Relaxed structures from a DFT study of Al on Mo's site in MoO3 (Pnma)

They can include metastable forms and reference structures, such as a clean host or a free molecule. Learned potentials proposed many of the starting structures, and made any amorphous part.

A periodic cell (AlMo31O96, charge -1), relaxed in DD-RSH-CAM with forces of up to 0.28 eV/Å left:
128
Lattice="0 7.3568 -7.8071 0 -7.3568 -7.8071 -13.7642 0 0" pbc="T T T"
O -11.346 0.921 -14.459
Mo -5.484 0.921 -13.983
O -1.22 -0.938 -13.754
O -3.868 0.92 -13.779
O -5.987 -0.918 -13.674
O -12.491 0.923 -13.583
O -7.785 0.921 -13.628
O -9.858 -1.045 -13.502
Mo -8.251 -0.93 -13.309
Mo -1.368 -0.917 -12.066
Mo -1.368 2.759 -12.066
O -5.668 -2.76 -11.774
O -0.899 -2.773 -11.755
O -2.989 -0.896 -11.84
O -5.688 0.921 -11.778
O -0.845 0.921 -11.809
O -2.99 2.738 -11.841
O -12.885 -0.962 -11.711
O -10.68 0.921 -11.671
O -12.885 2.803 -11.709
O -10.752 -2.795 -11.553
O -8.057 -0.922 -11.615
O -8.056 2.764 -11.615
Mo -12.308 0.921 -11.544
Mo -12.38 -2.759 -11.396
Mo -5.482 -2.758 -10.083
Mo -5.497 0.921 -10.086
Mo -5.482 4.6 -10.083
O -1.239 -4.59 -9.853
O -3.863 -2.761 -9.884
O -1.212 -0.908 -9.867
O -3.878 0.922 -9.895
O -1.213 2.75 -9.867
O -3.863 4.603 -9.884
O -5.989 -4.595 -9.771
O -5.994 -0.923 -9.771
O -12.539 0.92 -9.829
O -5.995 2.765 -9.771
O -12.607 -2.771 -9.713
O -7.77 -2.768 -9.728
O -7.756 0.921 -9.727
O -12.607 4.614 -9.712
O -7.77 4.61 -9.728
O -9.88 -4.686 -9.584
O -9.885 -0.918 -9.625
O -9.886 2.759 -9.625
Mo -8.26 -4.604 -9.407
Mo -8.269 -0.92 -9.423
Mo -8.27 2.762 -9.423
Mo -1.375 -4.573 -8.161
Mo -1.384 -0.903 -8.178
Mo -1.384 2.745 -8.178
Mo -1.375 6.415 -8.161
O -3.008 -0.886 -7.956
O -3.008 2.729 -7.954
O -5.669 -6.436 -7.868
O -0.833 -6.436 -7.857
O -2.996 -4.633 -7.904
O -5.667 -2.757 -7.876
O -5.673 0.921 -7.878
O -0.88 0.921 -7.863
O -5.667 4.6 -7.876
O -2.996 6.474 -7.906
O -12.996 -4.557 -7.79
O -0.935 -2.733 -7.846
O -12.921 -0.924 -7.825
O -12.921 2.765 -7.825
O -0.934 4.575 -7.846
O -12.995 6.399 -7.788
Al -12.736 -6.436 -7.701
O -8.063 -4.598 -7.716
O -10.806 -2.817 -7.719
O -8.074 -0.922 -7.731
O -10.773 0.921 -7.731
O -8.074 2.764 -7.731
O -10.806 4.658 -7.719
O -8.061 6.439 -7.716
Mo -12.425 -2.81 -7.482
Mo -12.398 0.921 -7.528
Mo -12.425 4.652 -7.482
Mo -5.486 -2.756 -6.182
Mo -5.48 0.921 -6.187
Mo -5.486 4.598 -6.182
O -3.867 -2.753 -5.975
O -3.862 0.92 -5.991
O -3.867 4.596 -5.975
O -5.986 -4.597 -5.868
O -1.219 -4.577 -5.947
O -5.986 -0.914 -5.87
O -1.218 -0.894 -5.945
O -1.217 2.736 -5.945
O -5.986 2.755 -5.87
O -12.574 -2.718 -5.779
O -7.718 -2.745 -5.82
O -12.568 0.921 -5.837
O -7.753 0.921 -5.83
O -12.574 4.558 -5.78
O -7.718 4.587 -5.82
O -9.858 -4.47 -5.693
O -9.872 -0.936 -5.736
O -9.872 2.777 -5.735
Mo -8.251 -4.585 -5.502
Mo -8.258 -0.918 -5.514
Mo -8.258 2.76 -5.515
Mo -1.394 -0.913 -4.257
Mo -1.393 2.755 -4.258
O -5.668 -2.755 -3.966
O -3.017 -0.901 -4.048
O -5.665 0.921 -3.971
O -3.017 2.743 -4.05
O -0.899 -2.742 -3.948
O -12.91 -0.886 -3.865
O -0.878 0.921 -3.913
O -12.91 2.728 -3.864
O -8.09 -0.908 -3.818
O -10.793 0.921 -3.811
O -8.09 2.75 -3.819
O -10.752 -2.72 -3.746
Mo -12.381 -2.756 -3.589
Mo -12.398 0.921 -3.518
Mo -5.484 0.921 -2.278
O -3.866 0.921 -2.071
O -5.989 -0.919 -1.964
O -1.237 -0.925 -2.046
O -7.725 0.921 -1.912
O -9.88 -0.828 -1.776
O -12.464 0.92 -1.795
Mo -8.26 -0.911 -1.6

A periodic cell (AlMo31O96, charge -2, net moment 1 μB), relaxed in DD-RSH-CAM with forces of up to 0.21 eV/Å left:
128
Lattice="0 7.3568 -7.8071 0 -7.3568 -7.8071 -13.7642 0 0" pbc="T T T"
Mo -5.5 0.919 -13.986
O -3.887 0.92 -13.763
O -5.998 -0.922 -13.679
O -1.199 -0.94 -13.701
O -7.767 0.919 -13.643
O -9.901 -0.931 -13.517
O -12.568 0.92 -13.405
Mo -8.287 -0.919 -13.336
Mo -1.38 -0.914 -12.02
Mo -1.38 2.753 -12.02
O -5.674 -2.765 -11.78
O -3.01 -0.956 -11.825
O -5.695 0.92 -11.778
O -3.01 2.795 -11.825
O -0.89 -2.784 -11.717
O -12.895 -0.987 -11.666
O -0.96 0.92 -11.717
O -12.895 2.826 -11.667
O -10.747 -2.774 -11.583
O -8.078 -0.924 -11.642
Mo -12.274 0.919 -11.6
O -10.633 0.919 -11.577
O -8.077 2.764 -11.642
Mo -12.376 -2.763 -11.379
Mo -5.498 -2.765 -10.085
Mo -5.501 0.92 -10.086
Mo -5.498 4.604 -10.085
O -3.883 -2.782 -9.866
O -3.883 0.92 -9.892
O -3.883 4.621 -9.866
O -6.005 -4.602 -9.775
O -1.173 -4.635 -9.828
O -5.999 -0.923 -9.779
O -1.226 -0.947 -9.841
O -12.611 0.919 -9.837
O -5.999 2.762 -9.778
O -1.226 2.786 -9.841
O -12.557 -2.825 -9.687
O -7.759 -2.766 -9.742
O -7.773 0.92 -9.744
O -7.759 4.605 -9.742
O -12.557 4.664 -9.687
O -9.896 -4.604 -9.63
O -9.891 -0.961 -9.635
O -9.891 2.8 -9.635
Mo -8.285 -4.602 -9.421
Mo -8.278 -0.925 -9.438
Mo -8.278 2.764 -9.438
Mo -1.368 -0.921 -8.152
Mo -1.368 2.76 -8.152
Mo -1.29 -4.612 -8.134
Mo -1.289 6.451 -8.134
O -5.673 -6.437 -7.874
O -2.914 -4.68 -7.876
O -5.691 -2.761 -7.877
O -12.916 -0.944 -7.857
O -2.994 -0.919 -7.919
O -5.685 0.919 -7.881
O -0.903 0.92 -7.867
O -12.916 2.783 -7.857
O -2.994 2.758 -7.918
O -5.691 4.6 -7.877
O -2.914 6.519 -7.877
O -0.73 -6.437 -7.774
O -0.895 -2.757 -7.832
O -10.736 0.919 -7.821
O -0.894 4.596 -7.832
O -10.81 -6.437 -7.661
O -12.933 -4.569 -7.689
O -8.089 -4.591 -7.728
O -10.767 -2.792 -7.671
O -8.081 -0.921 -7.744
Mo -12.37 0.919 -7.651
O -8.081 2.76 -7.744
O -10.767 4.631 -7.671
O -12.933 6.408 -7.689
O -8.089 6.43 -7.728
Mo -12.394 -2.802 -7.459
Mo -12.394 4.641 -7.459
Al -12.551 -6.437 -7.405
Mo -5.497 -2.761 -6.184
Mo -5.501 0.919 -6.186
Mo -5.497 4.6 -6.184
O -3.88 -2.756 -5.991
O -12.547 0.919 -5.961
O -3.884 0.92 -5.981
O -3.88 4.595 -5.991
O -5.998 -4.596 -5.872
O -1.198 -4.577 -5.894
O -6.004 -0.919 -5.875
O -1.203 -0.913 -5.936
O -6.004 2.759 -5.875
O -1.203 2.752 -5.936
O -7.767 -2.756 -5.835
O -12.568 -2.69 -5.763
O -7.76 0.92 -5.842
O -12.568 4.529 -5.763
O -7.767 4.595 -5.835
O -9.901 -4.586 -5.71
O -9.892 -0.909 -5.745
O -9.892 2.748 -5.745
Mo -8.287 -4.599 -5.529
Mo -8.279 -0.919 -5.531
Mo -8.279 2.758 -5.531
Mo -1.365 -0.921 -4.246
Mo -1.365 2.76 -4.246
O -5.674 -2.753 -3.973
O -2.991 -0.904 -4.02
O -5.686 0.92 -3.974
O -2.991 2.743 -4.02
O -0.89 -2.734 -3.91
O -12.909 -0.896 -3.888
O -0.859 0.92 -3.936
O -12.909 2.735 -3.888
O -10.747 -2.743 -3.776
O -8.097 -0.915 -3.836
O -10.775 0.92 -3.814
O -8.097 2.754 -3.836
Mo -12.375 -2.755 -3.571
Mo -12.393 0.92 -3.53
Mo -5.497 0.919 -2.28
O -3.881 0.919 -2.079
O -6.005 -0.916 -1.968
O -1.173 -0.882 -2.021
O -12.502 0.92 -1.852
O -7.764 0.92 -1.927
O -9.896 -0.914 -1.822
Mo -8.285 -0.915 -1.614

A periodic cell (AlMo31O96, charge +1, net moment 2 μB), relaxed in HSE06 with forces of up to 0.41 eV/Å left:
128
Lattice="0 7.3568 -7.8071 0 -7.3568 -7.8071 -13.7642 0 0" pbc="T T T"
O -11.016 0.921 -14.612
Mo -5.447 0.92 -13.974
O -12 0.92 -13.925
O -1.243 -0.887 -13.773
O -3.805 0.92 -13.8
O -5.967 -0.92 -13.663
O -7.765 0.92 -13.628
O -9.882 -0.979 -13.514
Mo -8.24 -0.931 -13.315
Mo -1.412 -0.928 -12.054
Mo -1.412 2.769 -12.054
O -5.669 -2.756 -11.779
O -0.91 -2.749 -11.752
O -3.043 -0.885 -11.839
O -5.66 0.92 -11.778
O -0.812 0.92 -11.776
O -3.043 2.725 -11.839
O -12.863 -0.87 -11.749
O -12.863 2.71 -11.749
O -10.705 -2.751 -11.554
O -8.068 -0.924 -11.607
O -10.785 0.92 -11.595
O -8.068 2.764 -11.607
Mo -12.347 -2.757 -11.433
Mo -12.408 0.92 -11.268
Mo -5.461 -2.756 -10.072
Mo -5.471 0.92 -10.067
Mo -5.461 4.596 -10.072
O -3.819 -2.741 -9.906
O -3.831 0.92 -9.88
O -3.819 4.581 -9.906
O -5.972 -4.594 -9.763
O -1.27 -4.547 -9.834
O -5.987 -0.922 -9.758
O -1.194 -0.892 -9.847
O -1.194 2.732 -9.847
O -5.987 2.762 -9.757
O -7.804 -2.767 -9.732
O -12.606 -2.74 -9.733
O -7.775 0.92 -9.732
O -12.606 4.58 -9.733
O -7.804 4.607 -9.732
O -9.93 -4.716 -9.577
O -9.937 -0.89 -9.601
O -12.532 0.92 -9.574
O -9.937 2.731 -9.601
Mo -8.286 -4.609 -9.424
Mo -8.295 -0.919 -9.422
Mo -8.295 2.76 -9.422
Al -12.978 -6.437 -8.181
Mo -1.505 -4.528 -8.128
Mo -1.416 -0.898 -8.137
Mo -1.416 2.739 -8.137
Mo -1.505 6.368 -8.128
O -3.054 -0.903 -7.962
O -3.054 2.743 -7.962
O -5.656 -6.437 -7.872
O -0.984 -6.437 -7.922
O -3.14 -4.545 -7.944
O -5.649 -2.754 -7.874
O -5.673 0.92 -7.873
O -5.649 4.594 -7.874
O -3.14 6.385 -7.944
O -12.938 -4.66 -7.838
O -0.933 -2.743 -7.806
O -12.864 -0.928 -7.761
O -0.899 0.92 -7.808
O -12.864 2.768 -7.761
O -0.933 4.583 -7.806
O -12.938 6.5 -7.838
O -8.069 -4.614 -7.719
O -10.766 -2.849 -7.731
O -8.081 -0.925 -7.717
O -8.081 2.765 -7.717
O -10.766 4.689 -7.731
O -8.069 6.454 -7.719
O -10.72 0.92 -7.577
Mo -12.399 -2.853 -7.518
Mo -12.36 0.92 -7.475
Mo -12.399 4.693 -7.518
Mo -5.452 -2.749 -6.166
Mo -5.455 0.92 -6.168
Mo -5.452 4.589 -6.166
O -1.243 -4.63 -5.965
O -3.811 -2.748 -5.972
O -3.814 0.92 -6.003
O -3.811 4.588 -5.972
O -5.967 -4.597 -5.856
O -5.975 -0.914 -5.853
O -1.232 -0.902 -5.926
O -1.232 2.742 -5.926
O -5.975 2.754 -5.853
O -12.563 -2.823 -5.797
O -7.732 -2.758 -5.834
O -12.643 0.92 -5.751
O -7.796 0.92 -5.834
O -7.733 4.598 -5.834
O -12.563 4.663 -5.797
O -9.881 -4.538 -5.706
O -9.923 -0.985 -5.739
O -9.923 2.825 -5.739
Mo -8.24 -4.585 -5.508
Mo -8.286 -0.923 -5.529
Mo -8.286 2.764 -5.529
Mo -1.445 -0.908 -4.223
Mo -1.445 2.748 -4.223
O -3.082 -0.912 -4.052
O -3.082 2.752 -4.052
O -5.669 -2.76 -3.972
O -5.652 0.92 -3.974
O -0.91 -2.768 -3.945
O -12.833 -0.921 -3.937
O -10.643 0.92 -3.941
O -0.927 0.92 -3.877
O -12.833 2.761 -3.937
O -8.108 -0.92 -3.818
Mo -12.274 0.92 -3.768
O -8.108 2.761 -3.818
O -10.705 -2.765 -3.747
Mo -12.346 -2.76 -3.626
Mo -5.458 0.92 -2.266
O -3.816 0.92 -2.071
O -1.27 -0.969 -2.027
O -5.972 -0.922 -1.956
O -12.416 0.92 -2.01
O -7.734 0.92 -1.938
O -9.93 -0.801 -1.77
Mo -8.286 -0.907 -1.617

A periodic cell (AlMo31O96, charge +1), relaxed in DD-RSH-CAM with forces of up to 0.28 eV/Å left:
128
Lattice="0 7.3568 -7.8071 0 -7.3568 -7.8071 -13.7642 0 0" pbc="T T T"
O -11.132 0.92 -14.53
Mo -5.478 0.92 -13.994
O -12.108 0.92 -13.877
O -1.221 -0.888 -13.772
O -3.857 0.92 -13.793
O -5.992 -0.919 -13.679
O -7.744 0.92 -13.62
O -9.842 -0.953 -13.537
Mo -8.22 -0.928 -13.305
Mo -1.379 -0.93 -12.072
Mo -1.38 2.77 -12.072
O -5.681 -2.755 -11.78
O -0.883 -2.749 -11.768
O -2.99 -0.886 -11.84
O -5.674 0.92 -11.779
O -0.796 0.92 -11.785
O -2.99 2.727 -11.84
O -12.878 -0.873 -11.714
O -12.878 2.713 -11.714
O -10.747 -2.75 -11.563
O -8.074 -0.921 -11.614
O -10.841 0.92 -11.577
O -8.074 2.761 -11.614
Mo -12.371 -2.757 -11.417
Mo -12.439 0.92 -11.227
Mo -5.489 -2.755 -10.091
Mo -5.502 0.92 -10.086
Mo -5.489 4.596 -10.091
O -3.867 -2.74 -9.902
O -3.882 0.92 -9.876
O -3.867 4.581 -9.902
O -5.993 -4.593 -9.781
O -1.253 -4.549 -9.836
O -6.01 -0.922 -9.774
O -1.18 -0.894 -9.847
O -1.18 2.734 -9.847
O -6.011 2.762 -9.774
O -7.783 -2.765 -9.726
O -12.61 -2.744 -9.735
O -7.757 0.92 -9.722
O -12.61 4.584 -9.735
O -7.783 4.606 -9.726
O -9.881 -4.71 -9.583
O -9.89 -0.893 -9.604
O -9.89 2.733 -9.605
O -12.541 0.92 -9.548
Mo -8.255 -4.607 -9.412
Mo -8.267 -0.919 -9.407
Mo -8.267 2.759 -9.407
Al -12.952 -6.437 -8.174
Mo -1.383 -0.9 -8.155
Mo -1.382 2.74 -8.155
Mo -1.466 -4.534 -8.147
Mo -1.466 6.374 -8.147
O -3.001 -0.904 -7.958
O -3.001 2.744 -7.958
O -5.667 -6.437 -7.874
O -0.955 -6.437 -7.934
O -3.083 -4.552 -7.943
O -5.663 -2.755 -7.877
O -5.686 0.92 -7.875
O -5.663 4.595 -7.877
O -3.083 6.392 -7.943
O -12.944 -4.658 -7.843
O -0.911 -2.746 -7.822
O -0.878 0.92 -7.819
O -0.911 4.587 -7.822
O -12.944 6.498 -7.843
O -8.053 -4.61 -7.726
O -10.807 -2.842 -7.737
O -12.886 -0.929 -7.747
O -8.073 -0.924 -7.719
O -12.886 2.769 -7.747
O -8.073 2.765 -7.719
O -10.807 4.682 -7.737
O -8.053 6.45 -7.726
O -10.764 0.92 -7.577
Mo -12.42 -2.851 -7.505
Mo -12.42 4.691 -7.505
Mo -12.385 0.92 -7.447
Mo -5.485 -2.752 -6.186
Mo -5.487 0.92 -6.187
Mo -5.485 4.592 -6.186
O -1.221 -4.629 -5.965
O -3.865 -2.751 -5.971
O -3.865 0.92 -6
O -3.865 4.591 -5.971
O -5.992 -4.598 -5.872
O -5.999 -0.916 -5.87
O -1.219 -0.902 -5.927
O -1.219 2.742 -5.926
O -5.999 2.756 -5.869
O -12.563 -2.831 -5.801
O -7.724 -2.759 -5.82
O -7.776 0.92 -5.822
O -7.724 4.599 -5.82
O -12.563 4.671 -5.801
O -9.842 -4.564 -5.73
O -9.878 -0.977 -5.74
O -12.64 0.92 -5.74
O -9.877 2.817 -5.74
Mo -8.22 -4.588 -5.498
Mo -8.26 -0.922 -5.513
Mo -8.26 2.762 -5.513
Mo -1.411 -0.908 -4.239
Mo -1.412 2.748 -4.239
O -5.681 -2.761 -3.973
O -0.883 -2.768 -3.961
O -3.028 -0.914 -4.049
O -5.663 0.92 -3.978
O -3.029 2.754 -4.049
O -12.854 -0.916 -3.925
O -10.699 0.92 -3.936
O -0.897 0.92 -3.896
O -12.854 2.756 -3.925
O -10.747 -2.766 -3.756
O -8.1 -0.92 -3.82
O -8.1 2.76 -3.82
Mo -12.308 0.92 -3.737
Mo -12.371 -2.76 -3.61
Mo -5.487 0.92 -2.287
O -3.866 0.92 -2.073
O -1.253 -0.968 -2.029
O -5.993 -0.923 -1.973
O -12.424 0.92 -1.991
O -7.716 0.92 -1.927
O -9.881 -0.807 -1.776
Mo -8.255 -0.909 -1.605

A periodic cell (AlMo31O96, charge +1, net moment 2 μB), relaxed in DD-RSH-CAM with forces of up to 0.15 eV/Å left:
128
Lattice="0 7.3568 -7.8071 0 -7.3568 -7.8071 -13.7642 0 0" pbc="T T T"
Mo -5.472 0.92 -13.982
O -3.849 0.92 -13.79
O -5.985 -0.919 -13.671
O -1.281 -0.91 -13.746
O -7.75 0.92 -13.62
O -9.835 -0.971 -13.512
Mo -8.215 -0.929 -13.293
Mo -1.424 -0.947 -12.051
Mo -1.424 2.788 -12.051
O -5.67 -2.753 -11.769
O -3.034 -0.881 -11.804
O -11.003 0.92 -11.818
O -5.661 0.92 -11.77
O -0.821 0.92 -11.791
O -3.034 2.721 -11.804
O -0.939 -2.764 -11.737
O -12.963 -0.896 -11.69
O -12.963 2.737 -11.69
O -8.056 -0.918 -11.603
O -8.056 2.758 -11.603
O -10.793 -2.731 -11.533
Mo -12.415 -2.759 -11.386
Mo -12.536 0.92 -11.246
Mo -5.479 -2.751 -10.08
Mo -5.489 0.92 -10.077
Mo -5.479 4.591 -10.08
O -3.856 -2.745 -9.892
O -3.87 0.92 -9.864
O -3.856 4.585 -9.892
O -5.99 -4.591 -9.771
O -1.277 -4.562 -9.819
O -5.996 -0.919 -9.762
O -1.206 -0.881 -9.83
O -1.206 2.722 -9.83
O -5.996 2.76 -9.761
O -12.65 -2.759 -9.702
O -7.766 -2.755 -9.723
O -7.741 0.92 -9.712
O -12.65 4.599 -9.702
O -7.766 4.595 -9.723
O -9.86 -4.671 -9.624
O -9.883 -0.872 -9.611
O -12.453 0.92 -9.562
O -9.883 2.712 -9.611
Mo -8.235 -4.594 -9.419
Mo -8.262 -0.914 -9.403
Mo -8.262 2.754 -9.403
Al -12.963 -6.437 -8.09
Mo -1.487 -4.536 -8.131
Mo -1.404 -0.896 -8.137
Mo -1.404 2.736 -8.137
Mo -1.487 6.377 -8.131
O -5.665 -6.437 -7.862
O -0.974 -6.437 -7.888
O -3.105 -4.557 -7.928
O -5.652 -2.755 -7.868
O -3.023 -0.9 -7.943
O -5.679 0.92 -7.866
O -3.023 2.741 -7.943
O -5.652 4.595 -7.868
O -3.105 6.398 -7.928
O -13.006 -4.655 -7.767
O -0.935 -2.74 -7.81
O -0.887 0.92 -7.811
O -0.935 4.58 -7.81
O -13.006 6.495 -7.767
O -8.062 -4.601 -7.728
O -10.848 -2.855 -7.711
O -12.908 -0.925 -7.733
O -8.079 -0.927 -7.713
O -12.909 2.765 -7.733
O -8.079 2.767 -7.713
O -10.848 4.695 -7.711
O -8.062 6.441 -7.728
O -10.263 -6.437 -7.594
Mo -12.46 -2.845 -7.465
O -10.775 0.92 -7.527
Mo -12.46 4.685 -7.465
Mo -12.398 0.92 -7.421
O -11.258 -6.437 -6.975
Mo -5.477 -2.75 -6.177
Mo -5.479 0.92 -6.179
Mo -5.477 4.59 -6.177
O -3.857 -2.752 -5.956
O -3.857 0.92 -5.994
O -3.857 4.592 -5.956
O -5.985 -4.597 -5.864
O -1.281 -4.606 -5.939
O -5.989 -0.915 -5.863
O -1.249 -0.895 -5.909
O -1.249 2.735 -5.909
O -5.989 2.755 -5.863
O -12.602 -2.804 -5.764
O -7.711 -2.758 -5.814
O -7.771 0.92 -5.822
O -12.602 4.644 -5.764
O -7.711 4.599 -5.814
O -9.835 -4.545 -5.705
O -9.872 -0.983 -5.71
O -12.669 0.92 -5.721
O -9.872 2.823 -5.71
Mo -8.216 -4.588 -5.486
Mo -8.252 -0.922 -5.51
Mo -8.252 2.763 -5.51
Mo -1.45 -0.9 -4.223
Mo -1.45 2.74 -4.223
O -5.67 -2.763 -3.962
O -3.068 -0.896 -4.036
O -5.655 0.92 -3.967
O -3.068 2.736 -4.036
O -0.939 -2.752 -3.93
O -12.892 -0.911 -3.892
O -10.742 0.92 -3.897
O -0.925 0.92 -3.871
O -12.892 2.751 -3.892
O -8.066 -0.919 -3.819
O -8.066 2.76 -3.819
O -10.793 -2.785 -3.726
Mo -12.351 0.92 -3.692
Mo -12.415 -2.757 -3.579
Mo -5.486 0.92 -2.276
O -3.866 0.92 -2.053
O -1.277 -0.954 -2.012
O -5.99 -0.925 -1.964
O -12.468 0.92 -1.944
O -7.712 0.92 -1.916
O -9.86 -0.845 -1.817
Mo -8.235 -0.922 -1.612
